DFT results

NiPdSn2S6 (space group Cm, No. 8) | optB88-vdW | hole mass (harmonic mean over directions) 2.510 m_e
MoMnGaC (space group P-3m1) | DFT-PBEsol | lowest optical phonon at the zone centre (negative if imaginary) 83.24 cm⁻¹
tantalum dioxide (TaO2) (space group P21/c, No. 14) | DFT (r2SCAN) | volume 12 Å³/atom; vs expt.: TaO2 (I41/a): volume = 11.31 Å³/atom (diffraction)
ordered Mg0.5Cd0.5Se0.75Te0.25 (space group C2, No. 5) | PET-MAD-S 1.6+D3(BJ) (machine-learned potential) | formation energy -1.0 eV/atom
NbCo6Ti5 (space group Cmmm, No. 65) | vdW-DF | density of states within about 0.4 eV of the Fermi level 1.139 states/eV per atom | spin polarisation near the Fermi level 18.22 % | largest spin moment on one atom 1.020 μB
Mo3CAs (space group Cmcm, No. 63) | r2SCAN+SOC | volume 14 Å³/atom
Zn3MgO (space group Pm-3m, No. 221) | DFT-PBEsol | calculated band gap 0.0 eV
Li8WSe3O16 (space group P2, No. 3) | hybrid DFT (HSE06) | density 4.371 g/cm³ | mean distance to the nearest neighbour 1.819 Å | lattice constant a 5.888 Å | lattice constant b 5.890 Å | lattice constant c 8.023 Å | β of the conventional cell 90.64 °
RbNaCuP (space group P21/m) | DFT (r2SCAN) | formation energy -0.4 eV/atom
α-tungsten carbide | hybrid DFT (HSE06) | density of states within about 0.2 eV of the Fermi level 0.084 states/eV per atom
Li10SiP2S12 (space group P42mc, No. 105) | hybrid DFT (HSE06) | calculated band gap 3.5 eV
V2FeCo3 (space group C2), +4.5% biaxial strain in the (001) plane, other dimensions held | DFT-PBEsol (remark: doubtful) | energy relative to the unstrained cell 66.56 meV/atom
Sc2AuIn3 (space group P3m1, No. 156) | PET-MAD-S 1.6 (machine-learned potential) (remark: without LO-TO splitting) | highest zone-center phonon frequency 203 cm-1
TaPd6Sb (space group P4/mmm) | hybrid DFT (HSE06) (remark: without LO-TO splitting) | highest zone-center phonon frequency 212 cm-1
GeO, sheet | DFT-PBEsol | ionization energy 5.6 eV
Lu2BiO2 (space group I4/mmm) | hybrid DFT (HSE06) | calculated band gap 0.0 eV; vs expt.: band gap = 0 eV (ThCr2Si2 type, a metal, no gap)
Al5NPAs3 (space group R3m, No. 160) | PET-MAD-S 1.6 (machine-learned potential) | shear modulus (Hill average) 23.58 GPa | Young's modulus (Hill average) 64.64 GPa | elastic constant C11 106.4 GPa | elastic constant C12 90.95 GPa | elastic constant C13 42.68 GPa | elastic constant C33 186.4 GPa
HfV3O6 (space group R-3), -2.4% biaxial strain in the (0001) plane, other dimensions held | DFT-PBEsol (remark: doubtful: two programs disagree under PBEsol) | energy relative to the unstrained cell 15.92 meV/atom
W2FePt9 (space group P4/mmm) | DFT (r2SCAN) | volume 15 Å³/atom
Hf4C2AsSe (space group P-6m2, No. 187), -1.5% biaxial strain in the (0001) plane | DFT-PBEsol | density of states within about 0.2 eV of the Fermi level 0.290 states/eV per atom | energy relative to the unstrained cell 7.109 meV/atom | mean in-plane stress, positive in tension -4.841 GPa
Mo4SiGe (space group Pmc21) | HSEsol | calculated band gap 0.0 eV
Sn3SeTe2 (space group C2/c), -2.4% biaxial strain in the (001) plane, other dimensions held | SOGGA | energy relative to the unstrained cell 12.33 meV/atom | mean in-plane stress, positive in tension -2.931 GPa
AlCo2Cu4 (space group P1, No. 1) | MACE-MPA-0 (machine-learned potential) | volume 12 Å³/atom
C8H7SbSe2 (space group P21) | r2SCAN+D3(BJ) | volume 14 Å³/atom